First-principles data

compound  space group  case  functional  remark  result  measured
Rb2CdSnTe4  I-42m  -  PET-OMAD-S+D3(BJ) (machine-learned potential)  -  B0 25 GPa  -
WAl8  I4/mmm  +2% equibiaxial strain in (001)  HSE06  -  theoretical Eg 0.00 eV  -
CoNi2InSb  P3m1  -  PET-OMat-S (machine-learned potential)  without LO-TO splitting  highest-frequency Γ mode without LO–TO splitting 285 cm^-1  -
Cs4Au2PBi  Amm2  -  optB88-vdW  -  volume 39.1 Å^3/atom  -
tetragonal CaTiO3  I4/mcm  -0.75% uniaxial strain parallel to [001]  SCAN  -  volume 11.2 Å^3/atom  unstrained CaTiO3 (I4/mcm): volume 11.76 Å³/atom (298 K, diffraction)
Hf5C4As  Immm  -  r2SCAN  -  Debye temperature from elastic constants 491.3 K  -
BaO6  C2/c  -  PBEsol  -  volume 14.7 Å^3/atom  -
ZnTe  P6422  pressurized to 4 GPa  TPSSh  -  theoretical Eg 1.38 eV  ZnTe (F-43m) at ambient pressure: band gap 2.26 eV